Compound	Space group	System	Method	Remark	Result	experimental value
Hg3MgS2Te2	No. 160	-	DFT (LDA)	-	ΔEf -0.32 eV per atom	-
GaInAgMg	No. 8	-	PBEsol+D3	-	calculated E_gap 0.00 eV	-
Ag3NbTa	No. 63	-	DFT-PBEsol	-	GH 38.37 GPa; Hill Young's modulus EH 106.6 GPa; νH 0.389; polycrystalline P-wave velocity 4.226 km/s; polycrystalline shear wave velocity 1.802 km/s; θD from elastic constants 236.8 K	-
AlHfS	No. 129	cell parameters taken from HfGaS	DFT-r2SCAN	-	average nearest-neighbor distance 2.599 Å; mean distance between the aluminum site and the 4 closest atoms 2.517 Å	-
SrGeAs2O8	C2/m	on the lattice of BaGeAs2O8	DFT-PBEsol	without LO-TO splitting	maximum zone-center phonon frequency (no LO-TO splitting) 889 cm-1	-
V6B3C	No. 38	cell parameters taken from Mo6B3C	MS-B86bl	-	density of states within about 0.2 eV of the Fermi energy 0.366 states/eV per atom	-
Zr3S2Se3Te	No. 156	-	rVV10	-	bulk modulus B0 35 GPa	-
NbMo2C2N	Amm2	-	optPBE-vdW	-	ΔEf -0.50 eV per atom	-
AlZnLa	No. 44	-	rVV10	doubtful: it includes the strain energy of another functional's geometry	ΔEf -0.43 eV per atom	-
Ag4AlCa	No. 216	-	DFT-HSE06	doubtful: it includes the strain energy of another functional's geometry	ΔEf -0.11 eV per atom	-
AgAu5	No. 123	cell parameters taken from Au5Cu	SOGGA	-	density of states within about 0.2 eV of the Fermi energy 0.260 states/eV per atom	-
AuRb2H	No. 166	-	PET-MAD-S 1.6 (machine-learned potential)	-	GH 7.76 GPa; Hill Young's modulus EH 19.02 GPa; elastic stiffness c11 19.11 GPa; elastic stiffness c12 5.52 GPa; elastic stiffness c13 8.34 GPa; elastic stiffness c33 22.90 GPa	-
AgTaO3	C2/m	+0.8% biaxial strain in the (010) plane	DFT-r2SCAN	-	static relative permittivity 16.0	unstrained AgTaO3 (R3c): static permittivity 150 (powder, dielectric measurement at 1 MHz)
Mg4Cl3FAt4	No. 121	-	BEEF-vdW	-	ΔEf -1.44 eV per atom	-
Al2PAs	No. 115	-	DFT (LDA)	-	cell volume per atom 21.4 A^3/atom	-
WNbSe4	No. 8	cell parameters taken from NbWTe4	DFT-HSE06	-	density of states within about 0.2 eV of the Fermi energy 0.328 states/eV per atom	-